Calculated properties

Nb2MoO8 (niobium molybdenum oxide) (space group #35) was studied in HSE06, on the structure from r²SCAN+rVV10, where its optical dielectric constant ε∞ calculated with HSE06 equals 5.73.
In the lab, YTiO3 (Pnma) shows an electronic permittivity of 3.5 (along c, 25 K, far-infrared ellipsometry). YTiO3 (yttrium titanium oxide) (space group #2) was studied in HSE06, on the structure from r²SCAN+U, where its optical dielectric constant ε∞ calculated with HSE06 equals 4.21.